DFT results

| compound | space group | system | method | remark | result | observed |
|---|---|---|---|---|---|---|
| Fe2Co3Ni3 | No. 115 | - | PET-OMat-S (machine-learned potential) | - | elastic tensor component C44 138.1 GPa | - |
| In4GaAlN6 | No. 156 | - | PET-OMat-S (machine-learned potential) | - | elastic tensor component C44 57.17 GPa | - |
| WMoS2Te2 | No. 187 | - | DFT (LDA) | doubtful | elastic tensor component C44 24.18 GPa; Poisson's ratio (Voigt–Reuss–Hill average) 0.186 | - |
| Ba2NbSnO6 | No. 123 | - | SevenNet-0 (machine-learned potential) | - | elastic tensor component C44 64.78 GPa | - |
| Ca2AsCl | No. 156 | - | PET-MAD-S 1.6 (machine-learned potential) | - | elastic tensor component C44 2.98 GPa | - |
| LuAl3C3 | No. 194 | - | PET-MAD-S 1.6 (machine-learned potential) | - | elastic tensor component C44 151.1 GPa; Poisson's ratio (Voigt–Reuss–Hill average) 0.144; longitudinal wave speed c_L in a polycrystal 7.657 km s⁻¹; transverse sound velocity v_t of the polycrystalline aggregate 4.938 km s⁻¹; Debye temperature (elastic) 703.5 K | - |
| ordered In0.5Ga0.5Sb | No. 156 | - | DFT (LDA) | doubtful | elastic tensor component C44 21.65 GPa; Poisson's ratio (Voigt–Reuss–Hill average) 0.274; Vickers hardness (empirical model) 3.991 GPa; longitudinal wave speed c_L in a polycrystal 3.834 km s⁻¹; transverse sound velocity v_t of the polycrystalline aggregate 2.138 km s⁻¹; Debye temperature (elastic) 226.3 K | - |
| RhCo | No. 187 | - | PET-OMat-S (machine-learned potential) | - | elastic tensor component C44 90.16 GPa | - |
| CdInAlO4 | No. 160 | - | SevenNet-l3i5 (machine-learned potential) | - | elastic tensor component C44 26.84 GPa; Poisson's ratio (Voigt–Reuss–Hill average) 0.380; longitudinal wave speed c_L in a polycrystal 5.853 km s⁻¹; transverse sound velocity v_t of the polycrystalline aggregate 2.577 km s⁻¹; Debye temperature (elastic) 371.0 K | - |
| CdHgSeTe | No. 156 | - | SevenNet-0 (machine-learned potential) | - | elastic tensor component C44 8.17 GPa; Poisson's ratio (Voigt–Reuss–Hill average) 0.396; longitudinal wave speed c_L in a polycrystal 2.735 km s⁻¹; transverse sound velocity v_t of the polycrystalline aggregate 1.135 km s⁻¹; Debye temperature (elastic) 118.4 K | - |
| Rb2CdHfTe4 | P-6m2 | - | PET-OMat-S (machine-learned potential) | - | elastic tensor component C44 6.12 GPa; Poisson's ratio (Voigt–Reuss–Hill average) 0.382 | - |
| Mg3SeTe2 | No. 186 | - | SevenNet-l3i5 (machine-learned potential) | - | elastic tensor component C44 12.22 GPa | - |
| copper gallium oxide | No. 160 | - | SevenNet-0 (machine-learned potential) | - | elastic tensor component C44 17.06 GPa | - |
| MnBC | P-6m2 | - | MACE-MPA-0 (machine-learned potential) | - | elastic tensor component C44 57.71 GPa; Poisson's ratio (Voigt–Reuss–Hill average) 0.282; longitudinal wave speed c_L in a polycrystal 8.617 km s⁻¹; transverse sound velocity v_t of the polycrystalline aggregate 4.748 km s⁻¹; Debye temperature (elastic) 784.5 K | - |
| In3PBi2 | P3m1 | - | DFT-PBEsol | - | elastic tensor component C44 14.64 GPa; Poisson's ratio (Voigt–Reuss–Hill average) 0.331; longitudinal wave speed c_L in a polycrystal 3.089 km s⁻¹; transverse sound velocity v_t of the polycrystalline aggregate 1.554 km s⁻¹; Debye temperature (elastic) 161.1 K | - |
| Cr4GaTlC2 | No. 187 | - | PET-OMat-S (machine-learned potential) | - | elastic tensor component C44 84.74 GPa; Poisson's ratio (Voigt–Reuss–Hill average) 0.240; longitudinal wave speed c_L in a polycrystal 5.289 km s⁻¹; transverse sound velocity v_t of the polycrystalline aggregate 3.095 km s⁻¹; Debye temperature (elastic) 442.6 K | - |
| BaAuInAs2 | No. 156 | - | DFT-PBEsol | doubtful | elastic tensor component C44 6.68 GPa; Poisson's ratio (Voigt–Reuss–Hill average) 0.354; longitudinal wave speed c_L in a polycrystal 3.204 km s⁻¹; transverse sound velocity v_t of the polycrystalline aggregate 1.522 km s⁻¹; Debye temperature (elastic) 169.8 K | - |
| ordered In0.5Ga0.5P | No. 156 | - | PET-OMat-S+D3(BJ) (machine-learned potential) | - | elastic tensor component C44 31.61 GPa; Poisson's ratio (Voigt–Reuss–Hill average) 0.277; Vickers hardness (empirical model) 5.599 GPa; longitudinal wave speed c_L in a polycrystal 5.178 km s⁻¹; transverse sound velocity v_t of the polycrystalline aggregate 2.878 km s⁻¹; Debye temperature (elastic) 336.2 K | - |
| cubic HfO2 | Fm-3m | - | DFT-PBE | - | elastic tensor component C44 72.00 GPa; Poisson's ratio (Voigt–Reuss–Hill average) 0.294; longitudinal wave speed c_L in a polycrystal 6.192 km s⁻¹; transverse sound velocity v_t of the polycrystalline aggregate 3.343 km s⁻¹; Debye temperature (elastic) 503.9 K | HfO2 (P21/c): Debye temperature = 484 K (polycrystal, from elastic constants, from sonic-resonance elastic moduli); HfO2 (phase not stated): Poisson's ratio = 0.2 |
| Rb4GaTaF12 | No. 164 | - | PET-MAD-S 1.6 (machine-learned potential) | - | elastic tensor component C44 10.57 GPa | - |
| yttrium orthoaluminate | No. 148 | - | SevenNet-0 (machine-learned potential) | - | elastic tensor component C44 71.91 GPa; Poisson's ratio (Voigt–Reuss–Hill average) 0.324; longitudinal wave speed c_L in a polycrystal 7.340 km s⁻¹; transverse sound velocity v_t of the polycrystalline aggregate 3.747 km s⁻¹; Debye temperature (elastic) 552.2 K | YAlO3 (Pnma): longitudinal speed of sound = 8.13 km/s (at room temperature, from the elastic moduli and density); YAlO3 (perovskite structure, Pnma): transverse speed of sound = 4.57 km/s (polycrystal) |
| CuAlNBr | R3m | - | PET-OMat-S (machine-learned potential) | - | elastic tensor component C44 7.08 GPa; Poisson's ratio (Voigt–Reuss–Hill average) 0.319 | - |
| PbTi2HfO6 | No. 123 | - | DFT-PBE | - | elastic tensor component C44 18.00 GPa; Poisson's ratio (Voigt–Reuss–Hill average) 0.407; longitudinal wave speed c_L in a polycrystal 5.025 km s⁻¹; transverse sound velocity v_t of the polycrystalline aggregate 1.989 km s⁻¹; Debye temperature (elastic) 294.8 K | - |
| zinc metastannate | No. 155 | - | MACE-MPA-0 (machine-learned potential) | - | elastic tensor component C44 46.32 GPa; Poisson's ratio (Voigt–Reuss–Hill average) 0.357; longitudinal wave speed c_L in a polycrystal 5.860 km s⁻¹; transverse sound velocity v_t of the polycrystalline aggregate 2.766 km s⁻¹; Debye temperature (elastic) 406.6 K | - |
| wurtzite AlAs | P63mc | - | PET-MAD-S 1.6+D3(BJ) (machine-learned potential) | - | elastic tensor component C44 31.72 GPa; Poisson's ratio (Voigt–Reuss–Hill average) 0.264; Vickers hardness (empirical model) 6.027 GPa; longitudinal wave speed c_L in a polycrystal 5.772 km s⁻¹; transverse sound velocity v_t of the polycrystalline aggregate 3.266 km s⁻¹; Debye temperature (elastic) 382.4 K | AlAs (F-43m): longitudinal speed of sound = 5.7 km/s (approximate, derived from GaAs/AlAs superlattice line frequencies with elastic model, along growth axis, Raman folded acoustic phonons), Debye temperature = 416 K (single crystal); AlAs (zincblende, F-43m): Poisson's ratio = 0.3, Vickers hardness = 5 GPa |
| ScAlAs2 | R3m | - | PET-OMat-S (machine-learned potential) | - | elastic tensor component C44 7.31 GPa; Poisson's ratio (Voigt–Reuss–Hill average) 0.379; longitudinal wave speed c_L in a polycrystal 4.693 km s⁻¹; transverse sound velocity v_t of the polycrystalline aggregate 2.073 km s⁻¹; Debye temperature (elastic) 234.8 K | - |
| InGa2AlO6 | No. 146 | - | MACE-MPA-0 (machine-learned potential) | - | elastic tensor component C44 74.01 GPa; Poisson's ratio (Voigt–Reuss–Hill average) 0.302; longitudinal wave speed c_L in a polycrystal 6.984 km s⁻¹; transverse sound velocity v_t of the polycrystalline aggregate 3.718 km s⁻¹; Debye temperature (elastic) 567.5 K | - |
| YScAlN3 | No. 156 | - | PET-OMAD-S+D3(BJ) (machine-learned potential) | - | elastic tensor component C44 128.9 GPa; Poisson's ratio (Voigt–Reuss–Hill average) 0.235; longitudinal wave speed c_L in a polycrystal 8.563 km s⁻¹; transverse sound velocity v_t of the polycrystalline aggregate 5.041 km s⁻¹; Debye temperature (elastic) 749.2 K | - |
| potassium calcium iodide | No. 127 | - | PET-MAD-S 1.6 (machine-learned potential) | - | elastic tensor component C44 6.81 GPa; Poisson's ratio (Voigt–Reuss–Hill average) 0.303; longitudinal wave speed c_L in a polycrystal 2.806 km s⁻¹; transverse sound velocity v_t of the polycrystalline aggregate 1.491 km s⁻¹; Debye temperature (elastic) 141.0 K | - |
| Al | Fm-3m | - | DFT-PBE | - | elastic tensor component C44 35.91 GPa; Poisson's ratio (Voigt–Reuss–Hill average) 0.320; longitudinal wave speed c_L in a polycrystal 6.691 km s⁻¹; transverse sound velocity v_t of the polycrystalline aggregate 3.444 km s⁻¹; Debye temperature (elastic) 450.9 K | C44 = 28.3 GPa (fcc, single crystal), Poisson's ratio = 0.334, longitudinal speed of sound = 6.36 km/s (polycrystal, commercial purity foil, ultrasonic velocity), transverse speed of sound = 3111 m/s (isotropic, derived from tabulated elastic moduli), Debye temperature = 395 K (from electrical resistivity) |
| Ga5Al2P2As5 | No. 160 | - | MACE-MPA-0 (machine-learned potential) | - | elastic tensor component C44 32.97 GPa; Poisson's ratio (Voigt–Reuss–Hill average) 0.289; Vickers hardness (empirical model) 5.650 GPa; longitudinal wave speed c_L in a polycrystal 5.367 km s⁻¹; transverse sound velocity v_t of the polycrystalline aggregate 2.926 km s⁻¹; Debye temperature (elastic) 342.8 K | - |
| ordered GaP0.5As0.5 | No. 160 | lattice parameters set to In2PAs values | GFN1-xTB (tight binding) | - | elastic tensor component C44 23.95 GPa; Poisson's ratio (Voigt–Reuss–Hill average) 0.150; longitudinal wave speed c_L in a polycrystal 4.050 km s⁻¹; transverse sound velocity v_t of the polycrystalline aggregate 2.599 km s⁻¹; Debye temperature (elastic) 282.5 K | - |